DFT results

Formula & Symmetry & Case & measured & Method & Remark & Formation energy from the elements [eV/atom] \\
\hline
HfSTe & P3m1 & - & - & PBE+D3(BJ) & - & -1.25 \\
NiTeSe & P3m1 & - & - & DFT-PBE & doubtful: it includes the strain energy of another functional's geometry & -0.20 \\
RuC₂ & No. 59 & - & - & DFT-PBEsol & - & 0.51 \\
Sn₃S₅Se & No. 146 & - & - & PBEsol+D3(BJ) & doubtful: it includes the strain energy of another functional's geometry & -0.60 \\
PbGeTi₂O₆ & No. 107 & - & - & MACE-MPA-0 (machine-learned potential) & - & -2.43 \\
MgPd₃N₃F₃ & No. 6 & - & - & DFT-PBEsol & doubtful: it includes the strain energy of another functional's geometry & -0.43 \\
lautite (CuAsS) & Pnma & - & formation enthalpy -64.11 kJ/mol (298 K, EMF with Cu+ solid electrolyte) & PBE+D3 & doubtful: it includes the strain energy of another functional's geometry & -0.22 \\
Cd₂Zn₄S₃TeSe₂ & No. 8 & - & - & DFT-PBE & - & -0.63 \\
Pb₆SSe₅ & No. 12 & - & - & DFT (LDA) & doubtful: it includes the strain energy of another functional's geometry & -0.51 \\
ZrHfTi₂O₈ & No. 21 & - & - & DFT-r2SCAN & doubtful: it includes the strain energy of another functional's geometry & -3.57 \\
ordered Sn₀.₁₂₅Si₀.₈₇₅C & No. 8 & - & - & DFT (LDA) & - & -0.06 \\
CsCrP₂Te₇ & No. 5 & - & - & DFT (LDA) & doubtful: it includes the strain energy of another functional's geometry & 0.00 \\
Zn₇Hg₂S₃Te₆ & No. 8 & - & - & DFT-PBE & - & -0.44 \\
WMoS₂Te₂ & No. 8 & two-dimensional structure, 1 layer & - & DFT (LDA) & doubtful: it includes the strain energy of another functional's geometry & -0.52 \\
Ta₂W₂O₁₁ & No. 166 & - & - & PBE+D3(BJ) & - & -2.46 \\
SnPbSTe & No. 160 & - & - & DFT-r2SCAN & - & -0.45 \\